First-principles data

hexagonal Au2 Ga2 Hf1 La1(11-20) slab (space group P-6m2), film thickness 8.9 Å by DFT (r2SCAN) → WF 4.24 eV
tetragonal Pd1 Zn3(100) slab (space group I4/mmm), film thickness 7.4 Å by DFT (PBEsol) → WF 4.48 eV
trigonal Se6 Sn2 V1 (space group P-31m), isolated sheet, 2L by DFT (PBEsol) → WF 5.75 eV
Sr2Zr2Sb2OF2 (space group I4/mmm), (100) surface, 6.5 Å film by hybrid DFT (HSE06) → WF 2.96 eV
RuNi4 (space group Immm), (001) surface, 6.2 Å film by DFT (r2SCAN) → WF 4.12 eV
tetragonal P1 Sc1 Ti1(001) slab (space group P4/nmm), film thickness 14.1 Å by rev-vdW-DF2 → WF 2.78 eV
rhombohedral Co1 Ni2 Ru1(10-10) slab (space group R-3m), film thickness 5.9 Å by DFT (r2SCAN) (remark: doubtful) → WF 4.66 eV
SrZn2Sn2 (space group P21/m), (100) surface, 4.7 Å film by rev-vdW-DF2 → WF 3.93 eV
Pd2Ag2Al (space group I4/mmm), (110) surface, 4.1 Å film by r2SCAN+SOC → WF 4.55 eV
HfGe2BiO8 (space group I-4m2), (100) surface, 10.2 Å film by r2SCAN+D3(BJ) → WF 6.92 eV
C2 Te1 Y4, thin (11-20)-oriented layer, thickness ≈ 7 Å, indices referred to the ordered cell, S substituted for the outermost Te by DFT (r2SCAN) → WF 2.64 eV
CaZr4Zn5 (space group P4/mmm), (101) surface, 9.9 Å film by DFT (PBEsol) → WF 3.76 eV
monoclinic La2 Pt1 Sn2(010) slab (space group C2/m), film thickness 7.0 Å by rev-vdW-DF2 → WF 3.62 eV
tetragonal Co3 Fe4(100) slab (space group I4/mmm), film thickness 7.0 Å by hybrid DFT (HSE06) (remark: doubtful: the cells may be in different spin or electronic states, so their differences needn't come from the stated change) → WF 3.64 eV
tetragonal La4 Mg3 Y1(110) slab (space group P4/mmm), film thickness 5.4 Å by DFT (PBEsol) → WF 3.29 eV
PdAgSn4 (space group P4/mmm), (101) surface, 15.1 Å film by hybrid DFT (HSE06) → WF 4.21 eV
hexagonal Cu4 Si2 Ti3(10-10) slab (space group P-62m), film thickness 20.9 Å by AM05 → WF 3.34 eV
tetragonal Bi2 Ca1 Rh1(100) slab (space group P4/nmm), film thickness 9.0 Å by OFR2 → WF 3.69 eV
Nb4O5 (space group P42/nmc), (001) surface, 9.6 Å film by SG4 → WF 3.96 eV
tetragonal Cu3 Ni1(110) slab (space group P4/mmm), film thickness 7.1 Å by hybrid DFT (HSE06) (remark: doubtful) → WF 4.42 eV
CaHf2Ir2 (space group I4/mmm), (100) surface, 6.6 Å film by DFT (PBEsol) → WF 3.83 eV
Pd8Zn2Sb (space group C2/m), (110) surface, 7.7 Å film by optPBE-vdW → WF 4.74 eV
Ir2 Ni1, thin (001)-oriented layer, slab thickness ca. 12 Å, Miller indices {110} in the underlying cubic lattice, Pd substitution at the outermost Ir positions by mBEEF → WF 4.11 eV
Ca6NiSb2 (space group P-62m), (10-10) surface, 7.1 Å film by DFT (LDA) → WF 3.02 eV
orthorhombic Co4 Ni3 Ru1(110) slab (space group Pmm2), film thickness 6.1 Å by DFT (PBEsol) → WF 5.20 eV
tetragonal Al3 Rh2 Ti1(110) slab (space group P4/mmm), film thickness 4.2 Å by DFT (r2SCAN) → WF 4.53 eV
Ag1 Au1 Sc1, thin (110)-oriented layer, t ≈ 7 Å, outermost Ag atoms replaced with Cd by OFR2 → WF 4.19 eV
RhAuCuZn (space group F-43m), (110) surface, 6.4 Å film by DFT (r2SCAN) → WF 4.86 eV
tetragonal Ru2 Sn1 U2(100) slab (space group P4/mbm), film thickness 3.7 Å by mBEEF → WF 3.15 eV
monoclinic Au1 Sn2(001) slab (space group C2/c), film thickness 8.6 Å by r2SCAN+SOC → WF 4.53 eV
trigonal Bi2 Hf1 P2 Ti3(11-20) slab (space group P3m1), film thickness 7.3 Å by DFT (r2SCAN) → WF 4.25 eV
tetragonal aluminum(110) slab (space group I4/mmm), film thickness 22.0 Å by optB86b-vdW → WF 4.42 eV [experiment: Al (fcc, Fm-3m): work function = 4.3 eV ((110) face, ultraviolet photoemission)]